DFT results

## HfPdCu [I4mm, #107], under biaxial strain of -0.5% in the (110) plane
DFT-r2SCAN results
mean atomic volume: 16 Å3/atom

## PtAu [R-3m, #166]
EAM (force field) results
mean atomic volume: 16 Å3/atom

## pyrite-type PbO$_2$ [Pa-3, #205], uniaxially strained by +1% along [111]
DFT (LDA) results
mean atomic volume: 13 Å3/atom
lab value: unstrained PbO2 (P42/mnm): volume 13.88 Å³/atom (diffraction)

## Ba$_6$Ni$_5$O$_{15}$ [R32, #155], (10-10) biaxial strain, ε$_∥$ = +2%, ε$_⊥$ = 0
DFT-PBEsol results
net spin moment: 0.1 μ_B/atom

## UWN$_4$ [P4/mmm, #123], (001) biaxial strain, ε$_∥$ = +1.5%, ε$_⊥$ = 0
DFT-HSE06 results
computed bandgap energy: 0.0 eV

## rhombohedral perovskite LaGaO$_3$
DFT-PBEsol results
mean atomic volume: 12 Å3/atom
lab value: volume 11.91 Å³/atom (diffraction)

## 1T-HfTe2 [P-3m1]
DFT-r2SCAN results
DOS within ~0.2 eV of E$_F$: 0.159 states/eV per atom
Fermi velocity averaged over the Fermi surface: 3.652 10⁵ m/s

## Pt$_2$NiSi$_3$ [R3m, #160]
rev-vdW-DF2 results
DOS within ~0.2 eV of E$_F$: 0.391 states/eV per atom

## GeCl$_2$F [I4/mmm, #139]
PBEsol+D3(BJ) results
computed bandgap energy: 1.1 eV

## Mn$_4$HgGaC$_2$ [P-6m2, #187], magnetic ordering: ferromagnetic
WC results
net spin moment: 1.0 μ_B/atom

## NbAuGa [P6$_3$/mmc, #194]
DFT-PBEsol results
remark: without LO-TO splitting
highest phonon wavenumber at q = 0 (without LO–TO splitting): 226 cm-1

## Ti$_3$NbC$_3$ [Cmcm, #63]
DFT-PBEsol results
mean atomic volume: 11 Å3/atom

## BaCrS$_2$ [P4/nmm, #129], 90° spiral spin structure
DFT-HSE06 results
maximum atom-resolved spin moment: 3.482 μ_B

## Cs2BaPb2Te4 [C2/m], +2.4% shear strain between [001] and [010]
MS1 results
computed lowest direct bandgap: 0.990 eV

## MgZn2Se3 [I-4m2]
DFT-r2SCAN results
computed bandgap energy: 2.3 eV

## BaMnOsO6 [P312]
TASK results
net spin moment: 0.6 μ_B/atom